Simulation summary

Calculations on manganese iron niobium oxide (Mn4Fe3Nb3O20) in Cmmm with r2SCAN+U yield a formation energy of -2.2 eV per atom.

Experiment gives BiNiO3 (P-1) an ordered moment of 1.76 μB (for Ni, 5 K, neutron powder diffraction). Calculations on bismuth nickelate (BiNiO3) in R3 with r2SCAN+U yield a largest atomic moment of 1.67 μB, a magnetisation of 0.00 T and a lead of parallel spins over the best other order of -51 meV per magnetic atom.

Calculations on the Lu-Ta-Fe compound LuTaFe4 in F-43m with DFT-r2SCAN yield a magnetic moment of 1.2 μB per atom.

Measurements on K2CO3 (P21/c) find a density of 2.42 g/cm³ (293 to 298 K). With DFT-r2SCAN, we obtain for pearl ash (K2CO3) in P63/mmc a density of 2.35 g/cm³, an energy above competing phases of 15 meV/atom and a cohesive energy of 4.87 eV/atom.